First-principles data

| Formula | System | Method | Remark | Result | lab value |
|---|---|---|---|---|---|
| InGaZnO4 in the amorphous phase | Zn atom (neighbours O at 1.89, 1.93, 2.02 and 2.20 Å; H at 1.75 Å; nearest metal Ga at 2.96 Å; 1.75 Å from the defect) at interstitial H (charge 0; as H on metal; nearest metals Zn at 1.8 Å, Zn at 2.3 Å, In at 3.2 Å, Ga at 3.2 Å and In at 3.3 Å) | DFT-r2SCAN | a learned potential made the glass; the structure isn't a minimum in HSE06; the isotropic part lacks core polarization; this form is never the stable one in HSE06 | contact hyperfine coupling to the Zn-67 nucleus -69.2 MHz; zinc-67 principal hyperfine parameter A of smallest magnitude -44.9 MHz; ⁶⁷Zn hyperfine principal value (intermediate in magnitude) -72.5 MHz; ⁶⁷Zn HFC tensor principal value of greatest magnitude -90.4 MHz | - |
| gaseous GeMe2(iPr) | name: isopropyldimethylgermanium | ωB97X-D3(BJ) | - | zero point energy (ZPE) 4.545 eV | - |
| gas-phase dissociation Hf(EtCp)⁺ → Hf⁺ + EtCp | - | ωB97M-V//ωB97X-D3(BJ) | not checked against measurements; a ground state's spin is unsure; spin-contaminated; an atom's spin-orbit lowering may be too small | E_diss at 0 K 4.79 eV | - |
| gaseous MnO | name: manganese monoxide | CCSD(T)//ωB97X-D3(BJ) | not checked against measurements | IP_ad 8.66 eV | - |
| clean Si(100)-p(2×2) with buckled dimers | S atom (bonded to 2 Si of the surface) of adsorbed atomic S, coverage 0.85 per nm² | r2SCAN ΔSCF on r2SCAN+rVV10 geometries | its lab check passed, but had no case like this | S 2p3/2 core-level binding energy (CLBE, from the surface's pre-adsorption vacuum level, aligned to one measured peak) 166.60 eV | - |
| Cr3Si-type triniobium aluminide | - | rev-vdW-DF2 | - | ΔE_f -0.2 eV per atom | formation enthalpy -77 kJ/mol (powder, 298 K, Knudsen effusion vapour pressure) |
| gaseous HfH3⁻ | singlet, anion of: hafnium trihydride | ωB97X-D3(BJ) | a ground state's spin is unsure | zero point energy (ZPE) 0.299 eV | - |
| CH3CH2CH2CH2/Al3Sc(111) with mixed Al/Sc termination | - | RPBE//rev-vdW-DF2 | the same calculation in rev-vdW-DF2 missed its lab check | formation energy referenced to gas-phase CH4 and H2 3.24 eV | - |
| (20-25) twinning boundary in the WC-type phase of WC | - | DFT-PBEsol | not checked against measurements; a lower structure may exist | excess energy of the grain boundary per unit area 2.918 J/m2 | - |
| gaseous GeH2F⁻ | singlet, anion of: fluorogermyl radical | ωB97X-D3(BJ) | - | vibrational wavenumber in the harmonic approximation (mode 1 out of 6, lowest first) 513 cm⁻¹; vibrational wavenumber in the harmonic approximation (mode 2 out of 6, lowest first) 675 cm⁻¹; vibrational wavenumber in the harmonic approximation (mode 3 out of 6, lowest first) 724 cm⁻¹; vibrational wavenumber in the harmonic approximation (mode 4 out of 6, lowest first) 902 cm⁻¹; vibrational wavenumber in the harmonic approximation (mode 5 out of 6, lowest first) 1752 cm⁻¹; vibrational wavenumber in the harmonic approximation (mode 6 out of 6, lowest first) 1757 cm⁻¹ | - |
| decomposition of adsorbed cyclo[CH2CH2CH2CHCHCH] to adsorbed 1,3-cyclohexadiene and adsorbed H on Rh(111) | chd: 1,3-cyclohexadiene | optB88-vdW//rev-vdW-DF2 | not checked against measurements | reaction energy with each species adsorbed separately -0.15 eV | - |
| previously bare (111) facet of bixbyite-phase In2O3 on which O atoms at an areal density of 3.4 nm⁻² have each been replaced with 2 Br | reaction O(surface) + 2 HBr(g) → 2 Br(surface) + H2O(g), 1.78 nm² cell | rev-vdW-DF2//r2SCAN+rVV10 | not checked against measurements; a rebuilt layer, which a real surface needn't reach | coverage-averaged reaction energy, 0 → this coverage -2.33 eV; coverage-averaged reaction energy, 1.7 nm⁻² → this coverage -1.66 eV | - |
| the gas-phase dissociative electron attachment e⁻ + Sn(allyl)Cl3 → SnCl3 + allyl⁻ | - | r2SCAN-D4//ωB97X-D3(BJ) | not checked against measurements | thermodynamic threshold energy at 0 K 1.55 eV | - |
| initially adsorbate-free anatase TiO2(101) with 7.8 × 10¹⁴ O atoms/cm² replaced, 2 F for each O | reaction O(surface) + 2 HF(g) → 2 F(surface) + H2O(g), 1.16 nm² cell | HSE06//r2SCAN+rVV10 | not checked against measurements; a rebuilt layer, which a real surface needn't reach | coverage-averaged reaction energy, 0 → this coverage -1.09 eV; coverage-averaged reaction energy, 5.2 nm⁻² → this coverage -0.68 eV | - |
| Si2Cl6 adsorbed on α-cristobalite SiO2(101) with 4.9 single silanols per nm² | coverage 0.61 per nm², intact | HSE06-D3//r2SCAN+rVV10 | the same calculation in r2SCAN+rVV10 missed its lab check | adsorption energy E_ads (negative = exothermic) -0.68 eV | - |
| rutile TiO2/SiO2 (001) superlattice | 1 and 1 cation planes in turn, stress-free, space group Cmmm, the ideal rutile cell's axes a ≤ b, single domain at 0 K and fixed strain | DFT-PBEsol | the same calculation in r2SCAN+rVV10 missed its lab check; functionals disagree over twofold along one direction; undoped rutile TiO2 comes out much too soft | minimum eigenvalue of the total (electronic + ionic) dielectric tensor 20.7; intermediate principal static dielectric constant 34.1; largest principal static dielectric constant 415 | - |